TlSeS (111) surface (space group C2, monoclinic)
functional: r2SCAN+rVV10
surface energy σ: 0.31 J m-2

lead bismuth oxyiodide (space group I4mm, tetragonal)
functional: r2SCAN+rVV10
V/N: 22.2 Å³ per atom

IrNbSi (space group Pnma, orthorhombic)
functional: DFT (r2SCAN)
net spin moment: 0.00 μB per atom

BeAg2SiTe4 (space group I-4, tetragonal)
functional: HSEsol
V/N: 27.1 Å³ per atom

Sn2Pd9Ta (space group P4/mmm, tetragonal)
functional: DFT (r2SCAN)
net spin moment: 0.00 μB per atom

Bi4AuRh (space group P21/c, monoclinic)
functional: r2SCAN+rVV10
mean interband contribution to Im ε between 800 and 2500 nm: 56.4
mean absorption cross section per unit volume of a small sphere in water at wavelengths from 700 to 1350 nm: 3.08 μm² per μm³
mean absorption cross section per unit volume of a small sphere in water at wavelengths from 400 to 700 nm: 11.6 μm² per μm³

Ir3Ba2O8 (space group R-3m, rhombohedral)
functional: DFT (r2SCAN)
formation enthalpy: -1.54 eV atom⁻¹

WUO5 (space group P2221, orthorhombic), temperature: 300
functional: Boltzmann equation in PET-OMat, on a structure that the potential relaxed and DFT didn't
remark: without scattering by electrons or spins
κ_lat along the b axis at 300 K from the phonon Boltzmann equation with a machine-learned potential: 4.99 W/m-K
lattice thermal conductivity along the c axis at 300 K (BTE, MLIP): 4.44 W/m-K

GaSrSbO5 (space group P-1, triclinic)
functional: hybrid DFT (HSE06)
calculated min. direct gap: 4.17 eV
calculated band gap in the presence of spin-orbit coupling: 4.15 eV

AlNi6W (001) surface (space group P4/mmm, tetragonal), NSP calculation
functional: DFT (r2SCAN)
surface energy σ: 2.18 J m-2

ZnLiNaS2 (space group P3m1, trigonal)
functional: r2SCAN+rVV10
formation enthalpy: -1.25 eV atom⁻¹

zircon-type praseodymium orthovanadate
functional: DFT (r2SCAN)
formation enthalpy: -3.23 eV atom⁻¹

AlB2-type terbium diboride
functional: DFT (r2SCAN)
bulk modulus: 168 GPa

SnAgLa3S7 (space group P63, hexagonal)
functional: Boltzmann equation in r2SCAN+rVV10
proportion of κL due to wave-like phonon tunnelling at 300 K (Boltzmann equation, r2SCAN): 8.96 %
κph anisotropy ratio (max/min, 300 K, r2SCAN-BTE): 1.84
smallest eigenvalue of the κL tensor at 300 K (r2SCAN-BTE): 1.55 W/m-K
mean relative phonon linewidth at 300 K (BTE, r2SCAN): 1.95 %
Tr(κL)/3 at 300 K from DFT (r2SCAN) and the Boltzmann transport equation: 1.98 W/m-K

FeTcLa2Si2 (001) surface (space group P-4m2, tetragonal)
functional: DFT (r2SCAN)
workfunction: 2.34 eV

MnP-type palladium monogermanide
functional: linear response in r2SCAN
dimensionless e-ph coupling constant: 0.32

TiSn2O6 (space group P42/mnm)
functional: r2SCANh
low-frequency dielectric constant: 22.2

Pd3Tl2Se4 (space group Fmmm, orthorhombic)
functional: DFT (r2SCAN)
V/N: 24.7 Å³ per atom

AuSb (space group P63/mmc, hexagonal)
functional: r2SCAN+rVV10
net spin moment: 0.00 μB per atom

RuTaAs (space group Pnma, orthorhombic)
functional: DFT (r2SCAN)
net spin moment: 0.00 μB per atom

PbCaTe2 (space group R-3m, rhombohedral)
functional: r2SCAN+rVV10
shear modulus: 25 GPa
elastic modulus (E): 64 GPa

Cu2MgSnS4 (space group I-42m), (001) surface
functional: r2SCAN+rVV10
valence band maximum below the vacuum level: 5.16 eV

CdMg2S3 (space group Cmc21, orthorhombic)
functional: r2SCAN+rVV10
bulk modulus: 61 GPa

TlSr3Li (space group Cmcm, orthorhombic)
functional: DFT-PBEsol
bulk modulus: 19 GPa

In3YN4 (space group Cm, monoclinic)
functional: hybrid DFT (HSE06)
formation enthalpy: -0.33 eV atom⁻¹

Ti2CuO5 (space group C2/c, monoclinic)
functional: DFT (r2SCAN)
net spin moment: 0.00 μB per atom

Y3AlN (space group Pm-3m)
functional: DFT (r2SCAN)
proportion of the positive part of the thermal expansion coefficient α at 300 K cancelled by phonons with Grüneisen parameter γ < 0, from the r2SCAN functional: 0.00 %
direction-averaged CLTE at 300 K (full QHA with r2SCAN): 8.6 ×10⁻⁶ K⁻¹

SrYAgS3 (space group C2/m)
functional: hybrid DFT (HSE06)
calculated min. direct gap: 1.78 eV

ordered HfGe0.25Si0.75 (space group P21/m, monoclinic)
functional: r2SCAN, quasi-harmonic to first order
average linear CTE at 300 K (r2SCAN): 8.0 ×10⁻⁶ K⁻¹
mean linear CTE (300–1000 K, r2SCAN): 8.61 ×10⁻⁶ K⁻¹
mode-averaged Grüneisen parameter at 300 K calculated with the r²SCAN functional: 1.66
r2SCAN thermal pressure coefficient at 300 K: 3.62 MPa/K

Sr2FeTaO6 (space group P21/c)
functional: hybrid DFT (HSE06)
calculated bandgap energy: 3.65 eV
experiment: Sr2FeTaO6 (alloy, Pnma): band gap 2.08 eV (nanostructure, diffuse reflectance)

InNb8 (space group I4/mmm, tetragonal)
functional: DFT (r2SCAN)
net spin moment: 0.00 μB per atom

GaSr3P3 (space group Cmce, orthorhombic)
functional: Boltzmann equation in r2SCAN+rVV10
proportion of κL due to wave-like phonon tunnelling at 300 K (Boltzmann equation, r2SCAN): 8.78 %
κph anisotropy ratio (max/min, 300 K, r2SCAN-BTE): 1.23
smallest eigenvalue of the κL tensor at 300 K (r2SCAN-BTE): 2.29 W/m-K
mean relative phonon linewidth at 300 K (BTE, r2SCAN): 2.10 %
direction-averaged lattice thermal conductivity κL at 300 K from dispersion-corrected r2SCAN: 2.56 W/m-K